First-principles data

| Crystal | Space group | Method | Formation energy from the elements [eV atom⁻¹] | observed |
|---|---|---|---|---|
| BaCoAlO4 | Pm | r²SCAN+U | -2.54 | - |
| monoclinic As2O3 | No. 13 | GGA-PBE | -1.02 | As2O3 (phase not stated): formation enthalpy -656.8 kJ/mol |
| orthorhombic rubidium lead fluoride RbPbF3 | No. 33 | r²SCAN+rVV10 | -2.71 | - |
| orthorhombic C2SbH7 | No. 31 | r²SCAN+D4 | -0.04 | - |
| orthorhombic Cr2Se2Cl | No. 62 | r²SCAN | -0.98 | - |
| tetragonal Tl2HgSiS4 | No. 121 | r²SCAN+rVV10 | -0.56 | - |
| triclinic BiB2AsO6 | No. 1 | r²SCAN | -1.93 | - |
| trigonal LiPF6 | No. 163 | r²SCAN | -2.95 | LiPF6 (R-3): formation enthalpy -2296 kJ/mol (298.15 K) |
| Th2Zn17-type Sm2Zn17 | - | GGA-PBE | -0.26 | - |
| orthorhombic manganese oxide Mn2O3 | No. 71 | r²SCAN | -1.99 | Mn2O3 (bixbyite, Ia-3): formation enthalpy -959 kJ/mol (298 K) |
| cubic iron ruthenium antimonide FeRuSb | No. 216 | r²SCAN+rVV10 | 0.01 | - |
| tetragonal LiOCN | No. 82 | r²SCAN | -1.07 | - |
| tetragonal Hf-Ta-V compound HfTa2V6 | No. 141 | GGA-PBE | -0.05 | - |
| hexagonal cesium rubidium cadmium iodide CsRbCd2I6 | No. 194 | r²SCAN+rVV10 | -1.10 | - |
| tetragonal Sr-Pd-Zn-Ga compound SrPd2ZnGa | No. 107 | r²SCAN | -0.65 | - |
| monoclinic LaO(OH) | No. 4 | r²SCAN | -2.78 | - |